DFT results

When Tl$_{3}$InGa$_{2}$C$_{3}$ (P$\bar{6}$2m) is calculated with PET-MAD-S 1.6 (machine-learned potential), the formation energy is 0.69 eV atom⁻¹.
Measurements on MgS (F-43m) find a = 5.62 Å (zincblende). Measurements on MgS (cubic, Fm-3m) find a density of 2.68 g/cm³ (theoretical density). We ran PBEsol on zincblende MgS and found that its mass per unit volume is 2.076 g/cm3, its mean distance to the closest neighbouring atom is 2.446 angstrom, its unit-cell edge length a is 5.650 angstrom and its shortest interatomic distance involving Mg is 2.446 angstrom.
We ran PBE on Mg$_{5}$Cd$_{2}$O$_{7}$ (I4/mmm) and found that its formation energy is -2.13 eV atom⁻¹.
When ordered Sn$_{0.5}$Ge$_{0.5}$O$_{2}$ (Cmmm) is calculated with PBEsol, the volume per atom is 10.8 Å3/atom.
We ran WC on Nb2S5 (I4/mmm) and found that its density of states within about 0.2 eV of the Fermi energy is 0.455 states/eV per atom.
In experiments on unstrained MgO (cubic, Fm-3m), the static permittivity is 10. When MgO (Fm-3m) (+2.4% biaxial strain in the (001) plane, other dimensions held) is calculated with PBE, the static dielectric constant is 13.0.
We ran MACE-MPA-0 (machine-learned potential) on HfNbTi$_{2}$O$_{8}$ (P2) and found that its volume per atom is 12.9 Å3/atom.
We ran PBEsol on BaCaTi$_{2}$O$_{6}$ (Pm) and found that its unit-cell edge length a is 3.891 angstrom, its length of lattice vector b is 5.564 angstrom, its lattice constant c is 5.613 angstrom, its mass per unit volume is 5.044 g/cm3, its mean distance to the closest neighbouring atom is 2.026 angstrom and its β angle of the conventional unit cell is 90.08 degrees.
We ran SCAN on ordered Ta$_{0.5}$Nb$_{0.5}$Re (C2/m) and found that its density of states within about 0.2 eV of the Fermi energy is 0.509 states/eV per atom and its average electron speed at the Fermi level is 6.736 10⁵ m/s.
We ran HSE06@PBE on Na$_{6}$O$_{2}$BrI (P4/mmm) and found that its calculated bandgap is 3.38 eV.
When NiCoC2O6 (R-3, #148) (+0.8% equibiaxial strain in (10-10)) is calculated with PBE, the volume per atom is 9.5 Å3/atom.
Experimentally, BN (hexagonal layered, P63/mmc) has a smallest direct gap of 6.36 eV (film, 300 K, photocurrent excitation spectroscopy). When w-BN (P63mc) is calculated with WC, the calculated E$_{g}$ (direct) is 8.327 eV.
We ran PBE+D3(BJ) on WReS$_{2}$Se$_{2}$ (Pm) ((001) in-plane biaxial strain of +4.5%) and found that its volume per atom is 19.6 Å3/atom.
We ran LDA on Pb$_{2}$NbTiO$_{6}$ (P4/mmm) and found that its formation energy is -2.55 eV atom⁻¹.
We ran EAM (force field) on WMoAl10 (P312) (-1% biaxial strain in the (0001) plane) and found that its volume per atom is 16.8 Å3/atom.
We ran PBEsol on Pb2HfTiO6 (Pmm2) (remark: doubtful) and found that its volume per atom is 13.3 Å3/atom.
When an atomically thin sheet of TaSe$_{2}$ (uniaxial Δa/a$_{0}$ = +1.5%, with a the shortest lattice vector) is calculated with PBE, the WF is 5.40 eV.
When Sr$_{2}$ZrPbO$_{6}$ (I4/m) is calculated with PBE (remark: doubtful: it includes the strain energy of another functional's geometry), the structural energy difference relative to the Amm2 form is -56.15 meV per atom.
We ran MS2 on ordered In$_{0.75}$Sc$_{0.25}$N (Pc) and found that its volume per atom is 15.4 Å3/atom.
When Ba$_{2}$SnTiO$_{6}$ (Fm$\bar{3}$m) (uniaxial strain ∥ [110]: -3%, transverse dimensions constant) is calculated with PBEsol (remark: doubtful), the average electron effective mass is 0.72 mₑ.
In experiments on TiO2 (P21/c), the density is 4.72 g/cm³ (akaogiite). When baddeleyite-type TiO$_{2}$ is calculated with PBEsol, the mass per unit volume is 4.630 g/cm3, the mean distance to the closest neighbouring atom is 1.911 angstrom, the unit-cell edge length a is 4.782 angstrom, the length of lattice vector b is 4.863 angstrom, the lattice constant c is 5.003 angstrom and the β angle of the conventional unit cell is 100.0 degrees.
As measured, MoB2 (P6/mmm) has a = 3, c = 3.1 Å (hexagonal) and a density of 7.99 g/cm³ (hexagonal, theoretical density from lattice). When AlB2-type MoB$_{2}$ is calculated with PBEsol, the unit-cell edge length a is 3.017 angstrom, the lattice constant c is 3.283 angstrom, the mass per unit volume is 7.546 g/cm3, the mean distance to the closest neighbouring atom is 1.959 angstrom, the min. B–1NN distance is 1.742 angstrom and the longest B bond length in the first coordination shell is 1.742 angstrom.
We ran PBE on C$_{2}$SiN$_{4}$ (Cc) (under +0.75% shear between [010] and [001]) (remark: doubtful) and found that its reciprocal of the direction-averaged inverse hole effective mass is 1.123 mₑ.
We ran PBE on HoMn$_{4}$In$_{4}$Sn$_{2}$ (I$\bar{4}$2m) and found that its formation energy is 0.00 eV atom⁻¹.